DFT results

SnFeMg (space group P4/nmm) (udud magnetic order) was studied in TM, where its net magnetization equals 0.0 μB/atom.
Experiment gives unstrained FeKSe2 (C2/c) an ordered moment of 3 μB (powder, for Fe, neutron diffraction). FeKSe₂ (space group C2/c) (+1.5% equibiaxial strain in (001), other strain components zero) was studied in AM05, where its largest atomic spin magnetic moment equals 2.990 Bohr magnetons.
Within HSE06 hybrid DFT, GaZnNi₄N₂ (space group P-6m2) is found to have a formation energy per atom of 0.2 eV atom⁻¹.
Measurements on ZnSe (F-43m) at ambient pressure find a band gap of 2.8 eV (0 K). ZnSe (space group Fm-3m) (at 8 GPa) was studied in AM05, where its calculated band-gap energy equals 0.0 eV.
Within N12, FePt5 (space group Cmmm) (spins alternating (010) planes) (remark: doubtful: it includes the strain energy of another functional's geometry) is found to have an energy relative to the ferromagnetically initialized state of 24.37 meV per Fe atom.
PtBa₄ (space group Pm-3m) ((001) plane strained biaxially by +0.75%) was studied in PET-MAD-S 1.6 (machine-learned potential), where its elastic strain energy equals 0.603 meV atom⁻¹ and its half-trace of the in-plane stress tensor (compression negative) equals 0.261 GPa.
Within GGA-PBEsol, MnPbZnMgO₆ (space group R3) (remark: doubtful) is found to have a hole conductivity effective mass (directional harmonic mean) of 4.111 m_e.
When SnS2 (P-3m1) is measured, the formation enthalpy is -154 kJ/mol (298 K). Within r2SCAN+D3(BJ), 1T-tin(IV) sulfide is found to have a formation energy per atom of -0.6 eV atom⁻¹.
Ni2In (space group Fd-3m) was studied in r2SCAN meta-GGA, where its calculated band-gap energy equals 0.0 eV.
Within r2SCAN meta-GGA, SrCu3O4 (space group Pm-3n) is found to have a ρ of 6.215 g/cm³, an average distance from each atom to its closest neighbor of 2.063 Å, a lattice parameter along the a axis of 5.676 Å and an average Sr-site bond length (8 nearest neighbors) of 2.458 Å.
Mg₅Pb₃S₈ (space group P3m1) was studied in PET-OMat-S (machine-learned potential), where its volume equals 27 Å^3/atom.
Within EAM (force field), Ni₇Pd (space group P-6m2) is found to have a lowest zone-center optical phonon frequency (negative if imaginary) of 114.2 cm⁻¹.
Within BEEF-vdW, CuOF (space group C2/m) (remark: doubtful: it includes the strain energy of another functional's geometry) is found to have a formation energy per atom of -0.8 eV atom⁻¹.
Within MACE-MPA-0 (machine-learned potential), GaIn₄B₂As₇ (space group Imm2) (remark: without LO-TO splitting) is found to have an ω_max(Γ) of 434 cm⁻¹.
AgNiCo₈ (space group P3m1) was studied in DFT-LDA, where its calculated band-gap energy equals 0.0 eV.
SrHg₄As₂ (space group R-3m) (uniaxial [11-20] strain of -0.8%) was studied in r2SCAN meta-GGA, where its volume equals 26 Å^3/atom.
Within GGA-PBEsol, copper aluminum sulfide (CuAlS₂) (space group Fdd2) is found to have a median energy of optical transitions of 5.934 eV.
Within r2SCAN meta-GGA, ZrYN₂ (space group P4/mmm) is found to have a lattice parameter along the a axis of 3.343 Å, a c lattice constant of 4.723 Å, a ρ of 6.548 g/cm³ and an average distance from each atom to its closest neighbor of 2.361 Å.
Within DFT-LDA, PtCo₂GeSi₂ (space group P4/mmm) is found to have a calculated band-gap energy of 0.0 eV.
Within r2SCAN meta-GGA, HgPb₃S₄ (space group P1) is found to have an average electron effective mass of 0.29 m_e.
Au₄NiY (space group F-43m) was studied in HSE06 hybrid DFT, where its volume equals 19 Å^3/atom.
Within PET-OMat-S (machine-learned potential), VRuMn2 (space group P4/mmm) (remark: not the ground state) is found to have a formation energy per atom of 0.0 eV atom⁻¹.
BeSiAs₂ (space group Amm2) was studied in MS1, where its hole conductivity effective mass (directional harmonic mean) equals 0.353 m_e.
Within HSE06+D3, C₂As₂F₁₂N₂Te₄ (space group P2₁/c) (at a pressure of 2 GPa) (remark: doubtful) is found to have a hole conductivity effective mass (directional harmonic mean) of 3.440 m_e.